Simulation summary

| compound | space group | system | method | result | experiment |
|---|---|---|---|---|---|
| ordered MnSe₀.₅Te₀.₅ | P-6m2 | uniaxial strain ε = -2.4% along [0001] | DFT-PBEsol | calculated band gap 0.00 eV | MnSe0.5Te0.5 (alloy, P63mc): band gap = 2.7 eV (film, UV-visible optical transmission) |
| B3 AlP | - | -0.8% biaxial strain parallel to (111) | DFT-PBEsol | effective mass of electrons 0.32 m_e | - |